Computed values

compound & space group & case & method & remark & result & lab value \\
\hline
ordered Zn0.5Hg0.5I2 & P-4m2, no. 115 & (001) in-plane biaxial strain of -2.4% & SCAN & - & calculated energy band gap 1.84 eV & - \\
SnCuO2 & - & freestanding sheet, uniaxially strained in-plane by -1.2%, normal to a shortest lattice vector & GGA-PBE & doubtful & average DOS within approximately ±0.2 eV of the Fermi level 0.257 states/eV per atom; E_strain 1.055 meV per atom & - \\
WSeTe & P-6m2, no. 187 & - & PET-OMAD-S (machine-learned potential) & doubtful: it includes the strain energy of another functional's geometry & ΔEf -0.29 eV atom⁻¹ & - \\
TiSi & Cmmm, no. 65 & - & r²SCAN & - & ΔEf -0.53 eV atom⁻¹ & TiSi (Pnma): formation enthalpy -164.6 kJ/mol (298 K) \\
ordered W0.25Mo0.75S1.5Se0.5 & P3m1, no. 156 & (0001) in-plane biaxial strain of +1% & PBE+D3(BJ) & - & atomic volume 18.1 Å3/atom & - \\
SrBaZr2O6 & Amm2 & - & SevenNet-0+D3(BJ) (machine-learned potential) & without LO-TO splitting & ω_max(Γ) 758 cm^-1 & - \\
VTa2NbS8 & Pmmm, no. 47 & under biaxial strain of -3% in the (001) plane, other dimensions fixed & GGA-PBEsol & - & average nearest-neighbor distance 2.340 Å; distance from sulfur to the closest atom in its first coordination shell 2.271 Å; longest center-to-vertex distance in the S coordination polyhedron 2.437 Å & - \\
BiMn2VO7 & Cm, no. 8 & - & MACE-MPA-0 (machine-learned potential) & - & incompressibility 93 GPa & - \\
tetragonal PbTiO3 & - & -3% strain applied along the [100] axis & GGA-PBE & - & atomic volume 14.1 Å3/atom & unstrained PbTiO3 (P4mm): volume 12.66 Å³/atom (90 K, diffraction) \\
LiCu2CrO3 & P42/mnm, no. 136 & - & r²SCAN & - & magnetization M 0.43 μB per atom & - \\
ordered GeS0.5Se1.5 & - & freestanding sheet & GGA-PBE & - & WF 5.66 eV & - \\
YIn2N3 & P-3m1, no. 164 & - & PET-OMAD-S (machine-learned potential) & - & ΔEf -0.53 eV atom⁻¹ & - \\